ordered Sc₀.₅In₀.₅N (space group R3̄m, no. 166) / PBEsol / incompressibility 197 GPa
BAlN2 (space group R3m) / PBEsol / incompressibility 253 GPa
ferroelectric LiNbO3 (space group R3c) / PBEsol / incompressibility 116 GPa [lab value: bulk modulus = 112 GPa]
antifluorite disodium selenide, +1% biaxial strain in the (001) plane / PBEsol / incompressibility 24 GPa
TiSiC2 (space group P3m1) / PBEsol / incompressibility 180 GPa
zinc-blende ZnO / PBEsol / incompressibility 147 GPa [lab value: ZnO (hexagonal, P63mc): bulk modulus = 143 GPa (293 K, polycrystal average from single-crystal data)]
Hf4Ni4Sn3Ge (space group P-43m) / PET-OMAD-S (machine-learned potential) / incompressibility 132 GPa
B2 ZrRu (space group Pm-3m) / SevenNet-0 (machine-learned potential) / incompressibility 184 GPa
ordered AlSb₀.₇₅As₀.₂₅ (space group P4̄3m, no. 215) / LDA / incompressibility 60 GPa
ordered Ge₀.₅Si₀.₅C (space group P4̄m2, no. 115), -1% biaxial strain in the (100) plane / PBEsol / incompressibility 218 GPa
Ni₃Hf₂S₂ (nickel hafnium sulfide) (space group R3̄m, no. 166) / PBEsol / incompressibility 157 GPa
CdZn2S3 (space group I-4m2) / PBEsol / incompressibility 72 GPa
intermetallic AgCuTi (space group P3m1, no. 156) / PET-OMat-S (machine-learned potential) / incompressibility 104 GPa
intermetallic NbW (space group Pm3̄m, no. 221) / PBE / incompressibility 235 GPa
intermetallic Li₂PtIn (space group F4̄3m, no. 216) / PET-OMAD-S (machine-learned potential) / incompressibility 78 GPa
cubic aluminium antimonide, +3% uniaxial strain along [110] / PBEsol / incompressibility 51 GPa [lab value: unstrained AlSb (F-43m): bulk modulus = 58.2 GPa]
Pt6ZnSn (space group Fm-3m) / PET-OMAD-S (machine-learned potential) / incompressibility 223 GPa
MoNbSi (space group P3m1) / PBEsol / incompressibility 181 GPa
half-Heusler zirconium nickel stannide (space group F4̄3m, no. 216) / PBEsol / incompressibility 135 GPa
α-gallium sesquioxide / PBEsol / incompressibility 219 GPa [lab value: bulk modulus = 220 GPa (powder, synchrotron X-ray diffraction in a diamond-anvil cell)]
intermetallic NiRu (space group P4/mmm, no. 123) / PET-OMAD-S (machine-learned potential) / incompressibility 273 GPa
beta-cristobalite SiO2 (space group I-42d) / PET-OMAD-S (machine-learned potential) / incompressibility 22 GPa [lab value: SiO2 (amorphous, silica glass): bulk modulus = 37 GPa]
Cu (space group Fm-3m) / PBEsol / incompressibility 164 GPa [lab value: bulk modulus = 139 GPa (extrapolated to 0 K)]
elemental lithium (space group Im3̄m, no. 229), at 1 GPa / PBEsol / incompressibility 17 GPa [lab value: Li (Im-3m) at ambient pressure: bulk modulus = 13.3 GPa (single crystal, from single-crystal elastic constants)]